ordered Cd0.25Zn0.75S (space group Cm), neutral sulfur vacancy (site 3 of 4), supercell of 32 atoms
functional: HSE
calculated widest gap in the density of states around E_F: 2.206 eV
calculated E_LUMO − E_HOMO: 2.206 eV
experimental value: Cd0.25Zn0.75S (alloy, P63mc): band gap 3.2 eV (film, optical absorption)